Simulation summary

Within r²SCAN, Si2CGe [P63mc] is found to have a density of states within about 0.4 eV of the Fermi level of 0.171 states/eV per atom. Within HSEsol, the (001) surface of HfTiO4 [P2/c] (10.1 Å film) is found to have a theoretical smallest direct gap of 3.708 eV. Within GGA-PBEsol, the (100) face of ordered Ni2Ge0.5Si0.5 [Pmn21, No. 31] (5.6 Å thin film) is found to have a surface energy of 2.06 J/m². A lead dopant on an indium site (Pb_In) in CuPt-type In0.5Al0.5P (site fraction 1/7) was studied in PBE+D3, where its theoretical widest gap near the Fermi level equals 0.779 eV and its theoretical gap between filled and empty levels equals 0.000 eV. When In0.5Al0.5P (alloy, F-43m) is measured, the smallest direct gap is 2.69 eV (film, 5 K).